{"compound": "zinc-blende InP", "space_group": "F-43m", "system": "+2.4% uniaxial strain along [110]", "method": "PBEsol", "hole mass (harmonic mean over directions) [m_e]": 0.100, "shear modulus (Hill average) [GPa]": 32.14, "Young's modulus (Hill average) [GPa]": 82.55, "energy relative to the unstrained cell [meV/atom]": 3.708, "uniaxial stress, positive in tension [GPa]": 2.009, "experimental value": "unstrained InP (F-43m): Young's modulus 95 GPa (polycrystal); unstrained InP (zincblende, F-43m): hole mass 0.6 m_e, shear modulus 36.5 GPa (isotropic polycrystal average)"}
{"compound": "K2CaMgF6", "space_group": "Fm-3m", "method": "PBEsol", "remark": "doubtful", "hole mass (harmonic mean over directions) [m_e]": 3.202}
{"compound": "HgF2", "space_group": "Fm-3m", "system": "at 1.5 GPa", "method": "r2SCAN", "hole mass (harmonic mean over directions) [m_e]": 2.490}
{"compound": "c-BP", "system": "+2.25% shear strain between [110] and [001]", "method": "PBEsol", "hole mass (harmonic mean over directions) [m_e]": 0.290, "shear modulus (Hill average) [GPa]": 163.2, "Young's modulus (Hill average) [GPa]": 370.6, "energy relative to the unstrained cell [meV/atom]": 3.420, "shear stress [GPa]": 4.220, "experimental value": "unstrained BP (F-43m): shear modulus 157 GPa (polycrystal, derived from nanoindentation modulus and X-ray bulk modulus), Young's modulus 324 GPa"}
{"compound": "HAlO2", "space_group": "Pmn21", "method": "r2SCAN+rVV10", "hole mass (harmonic mean over directions) [m_e]": 1.179}
{"compound": "CaMg2Bi2", "space_group": "P-3m1", "method": "WC", "hole mass (harmonic mean over directions) [m_e]": 0.096, "experimental value": "hole mass 0.46 m_e (single crystal, density-of-states mass from room-temperature Seebeck and Hall data)"}
{"compound": "AlB2N3", "space_group": "I-4m2", "method": "PBEsol+D3(BJ)", "remark": "doubtful", "hole mass (harmonic mean over directions) [m_e]": 0.797}
{"compound": "GaB2N2P", "space_group": "P3m1", "method": "PBE", "hole mass (harmonic mean over directions) [m_e]": 0.376}
{"compound": "stishovite (SiO2)", "space_group": "P42/mnm", "system": "-2.4% uniaxial strain along [110]", "method": "PBEsol", "hole mass (harmonic mean over directions) [m_e]": 1.173, "energy relative to the unstrained cell [meV/atom]": 9.022, "uniaxial stress, positive in tension [GPa]": -15.21}
{"compound": "K4BrF3", "space_group": "Pm-3m", "method": "LDA", "hole mass (harmonic mean over directions) [m_e]": 1.153, "shear modulus (Hill average) [GPa]": 14.94, "Young's modulus (Hill average) [GPa]": 38.32, "highest zone-centre vibration of the computed cell [cm⁻¹]": 288.4, "Poisson's ratio (Hill average)": 0.282, "longitudinal speed of sound in a polycrystal [km/s]": 4.269}
{"compound": "BeZnS2", "space_group": "P-4m2", "method": "r2SCAN", "hole mass (harmonic mean over directions) [m_e]": 0.457}
{"compound": "ilmenite-type MgGeO3", "method": "PBEsol", "hole mass (harmonic mean over directions) [m_e]": 1.960, "shear modulus (Hill average) [GPa]": 99.77, "Young's modulus (Hill average) [GPa]": 252.2, "elastic constant C11 [GPa]": 357.1, "elastic constant C12 [GPa]": 138.1}